Calculated properties

Calculations on Al1 O6 Sr2 Ta1 (space group #123) (on the lattice of Ba2AlTaO6) with GGA-PBEsol yield a B_0 of 139 GPa. With MACE-MPA-0 (machine-learned potential), we obtain for C1 Ga1 Ge1 Nb1 (space group #156) a lowest zone-center optical phonon frequency (negative if imaginary) of 29.51 1/cm. With r²SCAN, we obtain for AlB2-type MgB2 (space group #191) (+1.5% uniaxial strain along [1-100]) a calculated bandgap energy of 0.00 eV. In the lab, unstrained MgB2 (P6/mmm) shows a band gap of 0 eV (a metal, no gap). Calculations on Hf1 O9 Pb3 Ti2 (space group #99) with SevenNet-l3i5 (machine-learned potential) yield a B_0 of 57 GPa. Calculations on zinc-blende GaP with revPBE yield a calculated smallest direct gap of 1.514 eV. Experiment gives GaP (F-43m) a smallest direct gap of 2.88 eV. Calculations on Ge3 Si5 (space group #156) with LDA yield a volume per atom of 20.8 Å³/atom. With GGA-PBEsol, we obtain for NbTaGe2 (space group Pmm2) a calculated density of 10.50 g cm⁻³, an average nearest-neighbor distance of 2.707 angstrom, a lattice parameter along the a axis of 2.934 angstrom, a cell parameter along the b axis of 4.113 angstrom, a lattice constant c of 5.493 angstrom and a mean distance between the niobium site and the 12 closest atoms of 2.881 angstrom. With r2SCAN+rVV10, we obtain for Mo2GaC MAX phase (space group #194) a calculated bandgap energy of 0.00 eV. When Mo2GaC (P63/mmc) is measured, the band gap is 0 eV (MAX phase, a metal, no gap). With PET-OMAD-S (machine-learned potential), we obtain for rhombohedral perovskite CsGeI3 a C44 of 8.37 GPa, a Hill-averaged Poisson ratio of 0.254, a longitudinal acoustic velocity (polycrystalline average) of 2.226 km/s, a shear sound speed (polycrystalline) of 1.278 km/s and a θ_D from elastic constants of 122.9 K. With PET-OMat-S (machine-learned potential), we obtain for Ge3 Si1 (space group #156) (-0.75% biaxial strain in the (0001) plane) an E(ε) − E(0) of 1.328 meV atom⁻¹ and an avg. in-plane stress (+ = tension) of -1.247 GPa. Calculations on N1 Zr1 (space group #187) with GGA-PBE yield a calculated density of 7.003 g cm⁻³, an average nearest-neighbor distance of 2.328 angstrom, a lattice parameter along the a axis of 3.140 angstrom, a lattice constant c of 2.922 angstrom and a d_min(Zr–any atom) of 2.328 angstrom. In experiments on N1 Zr1 (fcc, Fm-3m), the density is 7.09 g/cm³. Calculations on C4 Si3 Zr1 (space group #6) (at 3 GPa) with rev-vdW-DF2 yield a mean density of states in a window of roughly ±0.2 eV centred on E_F of 0.241 states/eV per atom. Calculations on Sn (space group Pm-3m) (started as Pm-3m) with r²SCAN yield a lattice parameter along the a axis of 3.058 angstrom, a calculated density of 6.893 g cm⁻³, an average nearest-neighbor distance of 3.058 angstrom and a d_min(Sn–any atom) of 3.058 angstrom. In experiments on Sn (A5, I41/amd), the density is 7.3 g/cm³ (298 K). With PET-OMat-S (machine-learned potential), we obtain for Co1 Ni1 Si2 (space group #4) a volume per atom of 11.1 Å³/atom. Calculations on monoclinic CoSb2 (space group P21/c) (-2.4% uniaxial strain along [100]) with GGA-PBEsol yield a mean density of states in a window of roughly ±0.4 eV centred on E_F of 0.273 states/eV per atom, an E(ε) − E(0) of 6.079 meV atom⁻¹ and a uniaxial stress (tension positive) of -4.114 GPa. With LDA, we obtain for Cd3 Se2 Te1 (space group #156) (+2% biaxial strain in the (0001) plane) (remark: without LO-TO splitting) a top zone-centre optical mode of 193 1/cm. Calculations on Ba3 Ga3 O14 Si2 V1 (space group #150) with GGA-PBE (remark: doubtful: it includes the strain energy of another functional's geometry) yield a ΔH_f of -2.52 eV/atom. Calculations on Cl5 K3 Na2 (space group #71) (+0.5% uniaxial strain along [010]) with GGA-PBEsol yield a largest Cl–ligand distance in the first coordination shell of 3.119 angstrom and a mean lateral strain ε_lat of -0.065 %. Calculations on Hf1 O4 Zr1 (space group #11) (+2.25% shear strain between [001] and [010]) with MACE-MPA-0+D3(BJ) (machine-learned potential) yield an E(ε) − E(0) of 1.139 meV atom⁻¹ and a τ_shear of 1.398 GPa. Calculations on ZrSi5N8 (space group I-4) (+1.6% uniaxial strain along [100]) with GFN1-xTB (tight binding) yield a calculated bandgap energy of 1.83 eV. Calculations on Fe1 Li1 O7 P2 (space group #4) (+3% biaxial strain in the (001) plane) with PBE+U yield a magnetic moment per atom of 0.45 μB per atom. With HSE03, we obtain for Co2 Li1 O4 (space group #74) (remark: not the ground state) a magnetic moment per atom of 0.71 μB per atom. With CHGNet 0.3.0 (machine-learned potential), we obtain for Co3 Fe2 Pt3 (space group #115) (-0.8% biaxial strain in the (001) plane) a volume per atom of 13.0 Å³/atom. Calculations on Mg7 Ta1 (space group #225) (+2% uniaxial strain along [001]) with GGA-PBE yield an E(ε) − E(0) of 0.959 meV atom⁻¹ and a uniaxial stress (tension positive) of 0.794 GPa.